LDA run on Al5BN6 (P31m), uniaxial [0001] strain of +1% finished: calculated bandgap = 4.60 eV
r²SCAN+D3(BJ) run on AlInMg3S6 (R3m) finished: calculated bandgap = 0.95 eV
HSE06 run on SnAlCuS4 (I-4) finished: calculated bandgap = 2.47 eV
mBEEF run on silver aluminum oxide (AgAlO2) (Pna21), uniaxial [001] strain of +1.5% finished: calculated bandgap = 1.41 eV [measured: unstrained AgAlO2 (Pna21): band gap 2.8 eV (powder)]
HSE06 run on AuLiSb2 (C2/m) finished: calculated bandgap = 0.00 eV
HSE06 run on CaZn2TeO6 (R3) finished: calculated bandgap = 3.88 eV
DD-RSH-CAM run on Cd3STe2 (Imm2) finished: calculated bandgap = 1.63 eV
PBE0 run on ZnMg3O4 (P3m1), under biaxial strain of +1.5% in the (0001) plane finished: calculated bandgap = 4.52 eV
r2SCAN run on Al2PSb (R3m), keeping the Ga2PSb lattice finished: calculated bandgap = 0.83 eV
B3PW91 run on MgSiP2O8 (C2/m) finished: calculated bandgap = 7.20 eV
HSE06 run on Al2Pt2YMg (P-3m1) finished: calculated bandgap = 0.00 eV
r2SCAN run on PbPdTi (F-43m), keeping the TiPdSn lattice finished: calculated bandgap = 0.46 eV